We ran PBE on Mg2C2O3Se3 (C2) and found that its lattice constant a is 8.387 Å, its lattice constant b is 8.086 Å and its lattice constant c is 6.069 Å.

When RbHg4As3 (P4/mmm) is calculated with PBE, the lattice constant a is 5.255 Å and the lattice constant c is 8.019 Å.

When Ge substituting for Si (10-fold site) in CoNiSi4 (R-3m) (1 in 16) is calculated with r²SCAN, the lattice constant a is 3.781 Å, the lattice constant c is 18.55 Å, the mean distance from the doped site to its 10 nearest neighbours is 2.544 Å and the change in volume per atom is 0.968 %.

When ScZnGaO4 (R3m) is calculated with LDA, the lattice constant a is 3.242 Å and the lattice constant c is 25.26 Å.

When Sb2TiZn (#160) is calculated with PBE+D3(BJ), the lattice constant a is 4.115 Å, the lattice constant c is 19.57 Å, the density is 6.191 g/cm³, the mean distance to the nearest neighbour is 2.653 Å and the mean spacing of the layers is 6.524 Å.

When LiFeAs (P4/nmm) is measured, a = 3.768, c = 6.315 Å (100 K, diffraction). When LiFeAs (P4/nmm) is calculated with PBE, the lattice constant a is 3.783 Å, the lattice constant c is 6.155 Å, the density is 5.192 g/cm³, the mean distance to the nearest neighbour is 2.468 Å and the shortest distance between two atoms is 2.351 Å.

We ran r²SCAN on K3ClI2 (P-3m1) and found that its lattice constant a is 4.817 Å and its lattice constant c is 11.86 Å.

When Mg3Ru2 (P4132) is measured, a = 6.929 Å (diffraction). We ran PBE on Mg3Ru2 (#213) and found that its lattice constant a is 6.951 Å, its density is 5.440 g/cm³, its mean distance to the nearest neighbour is 2.712 Å and its shortest distance between two atoms is 2.553 Å.